DFT results

Crystal	Space group	Case	Method	Theoretical band gap Eg [eV]	experimental value
SrC2N2S2	C2/c	-	HSE06@PBE	5.01	-
ScTlAs2	P3m1	at 4 GPa	DFT-r2SCAN	0.47	-
As3 Ga7 P4	R3	-0.5% isotropic strain within the (0001) plane	HSE06@PBE	2.10	-
O4 P1 Sc1	I-4	-	r²SCAN0	7.84	O4 P1 Sc1 (I41/amd): optical gap 7.0 eV (single crystal, excitonic)
Cu3Au-type PdCu3	-	-	rSCAN	0.00	PdCu3 (Fm-3m): band gap 0 eV (a metal, no gap)
ScN	P63/mmc	-0.75% biaxial strain in the (0001) plane	GW (G₀W₀@PBE)	1.45	unstrained ScN (Fm-3m): band gap 0.9 eV
alpha-Sr3P2O8	R-3m	-	DFT (LDA)	5.73	-
O5 Ta2	I4/mmm	-	DFT-PBEsol	1.66	O5 Ta2 (phase not stated): band gap 4.0 eV (approximate)
Hf2 S1 Se3	-	atomically thin sheet	DFT-PBE	0.66	-
Cs2 Hg1 Se1	Fm-3m	in the unit cell of Cs2HgTe	GW (G₀W₀@LDA)	2.54	-
Hf1 Os1 Si1	P-62m	-	revTPSS	0.00	-
Hf4PtCd	C2/m	-	WC	0.00	-
VAsBr	Cmmm	at 4 GPa	DFT-PBE	0.00	-
Cr1 Ge3 La1	P63/mmc	uniaxially strained by +1.5% along [11-20]	DFT-PBE	0.00	unstrained Cr1 Ge3 La1 (hexagonal, P63/mmc): band gap 0 eV (metallic, no gap)
Sn4S7Se	Pm	+3% uniaxial strain along [100], other dimensions held	HSE06@PBE	1.40	-
C2 Ge1 Si1	P63mc	in the unit cell of SnSiC2	HSE06@PBE	2.87	-